DFT results

Crystal, Space group, System, Theory, Remark, Result, measured
NbMoN2, Pmma, "neutral N vacancy (next to 4 Mo and 2 Nb), 32-atom cell", r2SCAN meta-GGA, -, density of electronic states g(E) within roughly 0.4 eV on either side of the Fermi level 0.408 states/eV per atom, -
Zn2Cd4Se3Te3, P3m1, "substitutional Ag impurity at the Cd site (site 4 of 4), 1/12 substitution", r2SCAN meta-GGA, -, computed maximum bandgap in the neighbourhood of the Fermi energy 0.871 eV; computed electronic gap between occupied and empty levels 0.000 eV, -
NiAu4Zn3 intermetallic, P4/mmm, "(110) surface plane, thickness t = 6.6 Å", SOGGA, -, computed energy band gap 0.00 eV, -
Ba2OHI, C2/m, "(100) surface plane, thickness t = 18.2 Å", HISS, -, EA 1.26 eV, -
strontium nickel phosphide SrNi4P2, -, "thin (001)-oriented layer, ~9 Å thick, indexed on the ordered crystal's axes, outermost Sr replaced by Ba", DFT (PBEsol), -, density of electronic states g(E) within roughly 0.2 eV on either side of the Fermi level 0.899 states/eV per atom, -
Ge8Si5C3, Cm, -, DFT-LDA, -, density of electronic states g(E) within roughly 0.4 eV on either side of the Fermi level 0.119 states/eV per atom, -
ScZrRu2, Fm-3m, -, r²SCAN+rVV10, -, density of electronic states g(E) within roughly 0.2 eV on either side of the Fermi level 0.412 states/eV per atom; mean Fermi velocity ⟨v_F⟩ 7.016 10⁵ m/s, -
Ni3CuAl4, Im-3m, "neutral Al-on-Cu antisite, 32-atom cell, from the pure elements", AM05, doubtful: it includes the strain energy of another functional's geometry, defect formation enthalpy ΔH_f 1.07 eV, -
KMgTlSiTe4, I222, "Br substituting for Te, 1 in 16", B1WC, -, computed maximum bandgap in the neighbourhood of the Fermi energy 1.189 eV; computed electronic gap between occupied and empty levels 1.189 eV; net spin magnetisation per cell 1 Bohr magnetons; largest atomic spin magnetic moment 0.216 Bohr magnetons, -
Bi2STeI2, -, 2D sheet, HSE06 hybrid DFT, doubtful, ionization potential (IP) 6.62 eV, -
Al4Cu4Pd4Ti2ZrHf, I-42m, -, r2SCAN meta-GGA, -, 589 nm reflectivity 46.13 %; index of refraction at 589 nm 2.922; 589 nm extinction coefficient 2.513; index of refraction at 193 nm 1.426; 193 nm extinction coefficient 2.541, -
cadmium magnesium zinc oxide CdMgZn4O6, Cm, -, r2SCAN meta-GGA, -, mean Zn–neighbor distance (4 nearest neighbors) 1.991 Å; mean Mg–neighbor distance (4 nearest neighbors) 1.966 Å, -
LaRhIn, P-62m, "(10-10) surface, 13.1 Å film", r2SCAN meta-GGA, -, vacuum work function 2.78 eV, -
MoCuAl2 intermetallic, Cmmm, "neutral Mo-on-Cu antisite defect, relative to the pure elements, supercell of 32 atoms", MACE-MPA-0 (machine-learned potential), -, defect formation enthalpy ΔH_f 0.60 eV, -
TaPd9Ga2, P4/mmm, "Hg substituting for Ga, 1 in 8", DFT (PBEsol), -, density of electronic states g(E) within roughly 0.4 eV on either side of the Fermi level 0.528 states/eV per atom, -
strontium antimonide SrSb2, P2_1/m, -, optB88-vdW, -, density of electronic states g(E) within roughly 0.2 eV on either side of the Fermi level 0.092 states/eV per atom, -
copper aluminum ditelluride, -, 2D sheet, DFT (PBEsol), -, EA 3.37 eV, -
silver tetracyanoborate, P-43m, "substitutional Re impurity at the Ag site, 1/4 substitution", PBEsol+SOC, -, net spin magnetisation per cell 2.091 Bohr magnetons; largest atomic spin magnetic moment 0.960 Bohr magnetons; largest single-atom μ_orb (magnitude) 0.393 Bohr magnetons, -
TaNb2VN4, P-6m2, "(11-20) surface, 7.2 Å film", DFT (PBEsol), -, vacuum work function 4.13 eV, -
Pd4La2As3Te, P-4m2, -, DFT (PBEsol), -, bulk modulus B 113 GPa, -
CoNi7 intermetallic, Fm-3m, "neutral B interstitial, simulation box of 32 atoms", DFT (PBEsol), -, density of electronic states g(E) within roughly 0.4 eV on either side of the Fermi level 1.370 states/eV per atom; spin polarisation in the vicinity of the Fermi level -64.61 %; net spin magnetisation per cell 22.05 Bohr magnetons; largest atomic spin magnetic moment 1.718 Bohr magnetons, -
β-TaNO, -, "substitutional Cu impurity at the Ta site, 1/8 substitution", r2SCAN meta-GGA, -, computed maximum bandgap in the neighbourhood of the Fermi energy 0.951 eV; computed electronic gap between occupied and empty levels 0.285 eV, "undoped TaNO (P21/c): band gap 2.37 eV (powder, optical)"
Pt2NiCu3 intermetallic, -, "thin (001)-oriented layer, ~11 Å thick, indexed on the ordered crystal's axes, outermost Cu replaced by Fe", r2SCAN meta-GGA, -, vacuum work function 5.10 eV, -
barium palladium copper antimonide BaPdCuSb2, P4/nmm, "neutral Cu-on-Sb antisite defect (5-fold site), simulation box of 30 atoms", N12, -, density of electronic states g(E) within roughly 0.4 eV on either side of the Fermi level 0.427 states/eV per atom, -
palladium silver fluoride PdAg2F5, C2/c, "(110) surface plane, thickness t = 9.6 Å", HISS, -, EA 6.07 eV, -
alpha-quartz silica, -, "substitutional vanadium impurity at the Si site, 1/9 substitution", EV93, -, net spin magnetisation per cell 0.999 Bohr magnetons; largest atomic spin magnetic moment 0.913 Bohr magnetons, -
Pb8Sn2S8TeSe, Amm2, -, r2SCAN meta-GGA, -, harmonic mean of the directional hole effective masses 0.238 mₑ, -
ordered In0.2Al0.8Sb, I-4m2, "(100) surface plane, thickness t = 6.6 Å", PET-MAD-S 1.6 (machine-learned potential), -, E_surf 0.63 J/m2, -
dicobalt silicide, Pnma, "substitutional Ge impurity at the Co site (site 1 of 2), 1/16 substitution", r2SCAN meta-GGA, -, density of electronic states g(E) within roughly 0.4 eV on either side of the Fermi level 0.539 states/eV per atom; spin polarisation in the vicinity of the Fermi level -20.20 %; net spin magnetisation per cell 9.052 Bohr magnetons; largest atomic spin magnetic moment 1.223 Bohr magnetons, -
Pd2Au5Ag intermetallic, Pbam, "neutral Pd-site vacancy, simulation box of 32 atoms", BEEF-vdW, -, density of electronic states g(E) within roughly 0.4 eV on either side of the Fermi level 0.316 states/eV per atom, -
lanthanum indium oxide La3InO6, Cmc2_1, "substitutional P impurity at the O site (site 4 of 4), 1/24 substitution", HSE06 hybrid DFT, -, a-axis length 9.534 Å; b-axis lattice constant 12.04 Å; unit cell dimension c 5.885 Å; average distance from the dopant site to its nearest neighbor 2.522 Å; change in cell volume per atom 3.184 %, -
W2Fe3Si, P63/mmc, -, MACE-MPA-0 (machine-learned potential), -, average volume per atom 12.4 Å³/atom, -